Computed values

wurtzite boron nitride | DFT (PBEsol) | cell volume per atom 5.9 Å^3/atom; vs expt.: BN (F-43m): volume = 5.91 Å³/atom (diffraction)
BaAl2PbO6 (P4/mmm), at 1.5 GPa | DFT (PBEsol) | average DOS within approximately ±0.2 eV of the Fermi level 0.518 states/eV per atom
V₂NbTa₃N₆ (P321, trigonal), biaxial ε∥ = +0.8%, (0001) plane | PET-OMat-S (machine-learned potential) | cell volume per atom 11.0 Å^3/atom
SnSb₂Te₄ (R3̄m, rhombohedral) | rev-vdW-DF2 | cell volume per atom 32.6 Å^3/atom; vs expt.: volume = 31.94 Å³/atom (diffraction)